When Cs2YPuS4 in P2/m, No. 10 is calculated with r2SCAN+rVV10, the sulfur 3p occupation number per atom is 4.9 and the centroid of the occupied S 3p PDOS (E_VBM = 0) is -2.82 eV.

When Ba5Ag2AuO in Cmc21, No. 36 is calculated with DFT-r2SCAN, the EFG Vzz (O) is -0.89 ×10²¹ V/m², the O-site field-gradient asymmetry parameter is 0.09, the modulus of the oxygen nuclear quadrupole coupling e²Qq/h is 0.548 MHz and the frequency of the uppermost O NQR line is 0.164 MHz.

When Mg3P2 (Pn-3m) is measured, the volume is 20.75 Å³/atom (diffraction). We ran DFT-r2SCAN on Mg3P2 in P42/nmc, No. 137 and found that its V/N is 21.8 A^3/atom.

We ran DFT-r2SCAN on YPdBi in P63mc and found that its yttrium 4d occupation number per atom is 2.0, its occupied Y 4d band centre relative to EF is -3.07 eV, its palladium 4d occupation number per atom is 9.3, its occupied Pd 4d band centre relative to EF is -3.76 eV, its bismuth 6s occupation number per atom is 1.6 and its occupied Bi 6s band centre relative to EF is -12.01 eV.

We ran DFT-r2SCAN on Y8C4Bi in C2/m, No. 12 and found that its yttrium 4d occupation number per atom is 1.9, its carbon 2p occupation number per atom is 3.4, its occupied C 2p band centre relative to EF is -1.95 eV, its bismuth 6s occupation number per atom is 1.8, its occupied Bi 6s band centre relative to EF is -11.10 eV and its bismuth 6p occupation number per atom is 3.8.

When B2 HoRh is calculated with DFT-r2SCAN, the absorption cross section per unit volume of a small sphere in water from 400 to 700 nm is 24 μm²/μm³ and the absorption cross section per unit volume of a small sphere in water from 700 to 1350 nm is 5.8 μm²/μm³.

We ran r2SCAN shifted to the HSE06 gap with spin–orbit coupling on Li6Po2Se in I4/mmm, No. 139 and found that its computed excess of the optical onset over the energy gap is 0.23 eV, its threshold energy for direct absorption of 10 per micrometer is 3.53 eV, its α_direct at λ = 589 nm is 0.00 per μm and its ideal solar cell efficiency for a 0.5 μm thick absorber with direct absorption only is 14.2 %.

When Ca2NiPdN in P4/mmm is calculated with DFT-r2SCAN, the (ρλ)_max (worst transport axis) is 133 ×10⁻¹⁶ Ω m².